A neutral Li vacancy (4-fold site) in alpha-LiH2N in I-4 (32-atom cell) was studied in GGA-PBEsol, where its theoretical widest gap near the Fermi level equals 3.059 eV and its theoretical gap between filled and empty levels equals 0.000 eV.
Al substituting for Zn in MgZnO2 in P3m1 (1 in 9) was studied in GGA-PBE, where its theoretical widest gap near the Fermi level equals 1.798 eV and its theoretical gap between filled and empty levels equals 0.000 eV. As measured, MgZnO2 (alloy, P63mc) has a band gap of 4.5 eV (film).
Within HSE, a neutral N interstitial in Ge3N4 in P31c (28-atom cell) is found to have a theoretical widest gap near the Fermi level of 1.471 eV, a theoretical gap between filled and empty levels of 1.067 eV, a net spin moment of the cell of 1 μB and a largest spin moment on one atom of 0.556 μB.
TaNb2BiO10 in No. 38 was studied in DFT-LDA (remark: doubtful), where its theoretical widest gap near the Fermi level equals 1.171 eV.
Within r2SCAN+D3(BJ), MoSSe in P-3m1 is found to have a theoretical widest gap near the Fermi level of 0.833 eV and a theoretical gap between filled and empty levels of 0.833 eV. When MoSSe (P3m1) is measured, the optical gap is 1.78 eV (film, 1 layer, 0 K, photoluminescence of the neutral exciton).
Within HSE06@PBE, the neutral point defect V(F) in HfSF2 in No. 123 (32 atoms per supercell) is found to have a theoretical widest gap near the Fermi level of 1.433 eV, a theoretical gap between filled and empty levels of 1.433 eV, a net spin moment of the cell of 1 μB and a largest spin moment on one atom of 0.165 μB.
Within GGA-PBEsol, the point defect S(Cl) in cesium hexachlororhenate (Cs2ReCl6) in No. 225 (1/24 substitution) is found to have a theoretical widest gap near the Fermi level of 0.512 eV and a theoretical gap between filled and empty levels of 0.000 eV.
The neutral point defect V(O) (next to 2 Sn) in Pb2SnTiO6 in No. 6 (30 atoms per supercell) was studied in HSEsol, where its theoretical widest gap near the Fermi level equals 1.975 eV and its theoretical gap between filled and empty levels equals 1.975 eV.
Within r²SCAN, Ti substituting for Sc in double perovskite Ba2ScNbO6 in Fm-3m (1 in 4) is found to have a theoretical widest gap near the Fermi level of 2.797 eV and a theoretical gap between filled and empty levels of 0.000 eV.
Within PBE0, the neutral point defect V(Mg) in ordered CsMgBr1.5I1.5 in No. 187 (30 atoms per supercell) is found to have a theoretical widest gap near the Fermi level of 4.081 eV, a theoretical gap between filled and empty levels of 1.266 eV, a net spin moment of the cell of 2 μB and a largest spin moment on one atom of 0.314 μB.
Within GGA-PBE, a neutral Sb vacancy in In3GaSb4 in P-43m (32-atom cell) is found to have a theoretical widest gap near the Fermi level of 0.208 eV and a theoretical gap between filled and empty levels of 0.000 eV.
half-Heusler LuNiSb in No. 216 was studied in optB88-vdW, where its theoretical widest gap near the Fermi level equals 0.281 eV and its theoretical gap between filled and empty levels equals 0.281 eV.
Within B3LYP, Ba2LaSbO6 in No. 148 is found to have a theoretical widest gap near the Fermi level of 5.807 eV and a theoretical gap between filled and empty levels of 5.807 eV.
The point defect Si(Ge) (site 3 of 3) in germanium phosphide (GeP) in No. 12 (1/18 substitution) was studied in PBE+D3(BJ), where its theoretical widest gap near the Fermi level equals 0.304 eV and its theoretical gap between filled and empty levels equals 0.304 eV. In experiments on undoped GeP (C2/m), the band gap is 0.9 eV.
Within HSE, corundum-type In2O3 in R-3c is found to have a theoretical widest gap near the Fermi level of 2.732 eV and a theoretical gap between filled and empty levels of 2.732 eV. As measured, In2O3 (R-3c) has an optical gap of 3.7 eV (corundum (α)).
The point defect Sb(Te) in ordered W0.75Mo0.25Se1.5Te0.5 in No. 25 (1/4 substitution) was studied in HSE, where its theoretical widest gap near the Fermi level equals 0.800 eV and its theoretical gap between filled and empty levels equals 0.000 eV.
iron antimonate (FeSbO4) in No. 65 was studied in r²SCAN, where its theoretical widest gap near the Fermi level equals 1.485 eV and its theoretical gap between filled and empty levels equals 1.485 eV.
Within PBE+D3(BJ), the point defect Ta(W) in ordered W0.5Mo0.5SSe in No. 187 (1/4 substitution) is found to have a theoretical widest gap near the Fermi level of 0.325 eV and a theoretical gap between filled and empty levels of 0.000 eV. In experiments on W0.5Mo0.5SSe (alloy, P63/mmc), the optical gap is 1.74 eV (nanostructure, UV-Vis absorbance).
Within B3LYP, Li2PNO6 in R32 is found to have a theoretical widest gap near the Fermi level of 4.967 eV and a theoretical gap between filled and empty levels of 4.967 eV.
Within r2SCAN+D3(BJ), the point defect N(C) (site 1 of 2) in Si6GeC5 in No. 157 (1/15 substitution) is found to have a theoretical widest gap near the Fermi level of 1.882 eV and a theoretical gap between filled and empty levels of 0.000 eV.
Within HSE06@PBE, the neutral point defect W(Mo) (next to 3 Se and 3 Te) in ordered W0.25Mo0.75SeTe in No. 44 (24 atoms per supercell) is found to have a theoretical widest gap near the Fermi level of 1.129 eV and a theoretical gap between filled and empty levels of 1.129 eV.
Within B3LYP, TiSiC2 in P3m1 (under -1.5% of biaxial strain in the (0001) plane (on the ordered crystal's own axes)) is found to have a theoretical widest gap near the Fermi level of 2.316 eV and a theoretical gap between filled and empty levels of 2.316 eV.
Within HSE06@PBE, ordered SnS1.5Se0.5 in No. 156 is found to have a theoretical widest gap near the Fermi level of 1.245 eV and a theoretical gap between filled and empty levels of 1.245 eV.
Within DFT-LDA, ordered MoS0.5SeTe0.5 in No. 156 is found to have a theoretical widest gap near the Fermi level of 0.422 eV and a theoretical gap between filled and empty levels of 0.422 eV.
Within HSEsol, Te substituting for Se in a sheet of InGaSSe (1 in 9) is found to have a theoretical widest gap near the Fermi level of 2.012 eV and a theoretical gap between filled and empty levels of 2.012 eV.
ZrSnSe4 in No. 164 was studied in HSE06@PBE, where its theoretical widest gap near the Fermi level equals 0.942 eV and its theoretical gap between filled and empty levels equals 0.942 eV.
A nanosheet of tin disulfide (SnS2) was studied in HSE, where its theoretical widest gap near the Fermi level equals 2.474 eV and its theoretical gap between filled and empty levels equals 2.474 eV.
Within HSEsol, Na4Li2MnBrCl7 in No. 25 (well-separated dopants) is found to have a theoretical widest gap near the Fermi level of 5.005 eV, a theoretical gap between filled and empty levels of 5.005 eV, a net spin moment of the cell of 10 μB and a largest spin moment on one atom of 4.494 μB.
Within HSE, ordered AlTe0.25Se0.5S0.25 in No. 156 is found to have a theoretical widest gap near the Fermi level of 1.228 eV and a theoretical gap between filled and empty levels of 1.228 eV.
The point defect Au(Pb) (site 1 of 6) in ordered PbSe0.5Te0.5 in No. 6 (1/12 substitution) was studied in r²SCAN, where its theoretical widest gap near the Fermi level equals 0.512 eV and its theoretical gap between filled and empty levels equals 0.000 eV. Measurements on undoped PbSe0.5Te0.5 (alloy, Fm-3m) find a band gap of 0.3 eV (300 K, optical gap).
niobium oxide diiodide (NbOI2) in No. 5 was studied in HSE06@PBE, where its theoretical widest gap near the Fermi level equals 1.641 eV and its theoretical gap between filled and empty levels equals 1.641 eV. Experiment gives NbOI2 (C2) an optical gap of 1.74 eV (nanostructure, 100 nm, optical absorption).
Within r2SCAN+D4, the neutral point defect Sb(P) in ordered NaMgSb0.75P0.25 in No. 8 (48 atoms per supercell) is found to have a theoretical widest gap near the Fermi level of 1.064 eV and a theoretical gap between filled and empty levels of 1.064 eV.